DFT results

beta-CaAlF$_{5}$
functional: r2SCAN meta-GGA
V/N: 12.9 Å^3/atom
experiment: CaAlF5 (C2/c): volume = 13.09 Å³/atom (diffraction)

Y2Pd4P3 [I-4m2]
functional: r2SCAN meta-GGA
V/N: 17.6 Å^3/atom

Sr$_{3}$Ni$_{4}$In$_{4}$ [I-43m]
functional: DFT (PBEsol)
V/N: 22.0 Å^3/atom

YNi$_{2}$Ge$_{2}$ [I4/mmm]
functional: r2SCAN meta-GGA
V/N: 15.9 Å^3/atom

Mg$_{2}$Cd$_{3}$Se$_{5}$ [I-4m2]
functional: r²SCAN+rVV10
V/N: 27.4 Å^3/atom

Pb$_{9}$TiO$_{11}$ [P4]
functional: r²SCAN+rVV10
V/N: 18.1 Å^3/atom

Ca$_{3}$AuGe$_{3}$ [Pmmn]
functional: r2SCAN meta-GGA
V/N: 24.3 Å^3/atom

Zn$_{4}$BeS$_{5}$ [I-4m2]
functional: r²SCAN+rVV10
V/N: 18.3 Å^3/atom